DFT-PBE gives LiFeP2O7 (space group P2_1, #4) (-3% uniaxial strain along [001]) (remark: not the ground state; doubtful) a calculated band gap of 0.96 eV. Experiment gives unstrained LiFeP2O7 (P21) an optical gap of 2.58 eV (single crystal, absorption edge in optical transmission).